ZnPt$_{3}$Ti$_{3}$Sb$_{2}$ in Imm2, No. 44 by DFT-r2SCAN → formation energy from the elements -0.86 eV per atom
MnCa$_{4}$O$_{5}$ in P4/nmm, No. 129 by r²SCAN+U → formation energy from the elements -3.02 eV per atom
Mg$_{2}$YLi in Fm-3m, No. 225 by DFT-r2SCAN → calculated density 2.45 g cm⁻³, cohesive energy (E$_{coh}$) 2.26 eV per atom, density of states at the Fermi level 0.64 per eV per atom
rhombohedral perovskite lanthanum cobalt oxide, no spin by r²SCAN+U → shear modulus 100 GPa, tensile modulus 257 GPa [experiment: LaCoO3 (R-3c): Young's modulus = 83 GPa (ceramic)]
Pa3NbSb5 in P63/mcm by r²SCAN+rVV10 → average volume per atom 24.8 A^3/atom
calcium sulphate (CaSO$_{4}$) in P4/nbm, No. 125 by DFT-PBE → magnetic moment per atom 0.00 μB per atom
Th$_{2}$YSiN$_{5}$ in Ccce, No. 68 by DFT-r2SCAN → magnetic moment per atom 0.00 μB per atom
CdAu in I2$_{1}$3, No. 199 by DFT-r2SCAN → average volume per atom 20.0 A^3/atom [experiment: CdAu (Pm-3m): volume = 18.30 Å³/atom (diffraction)]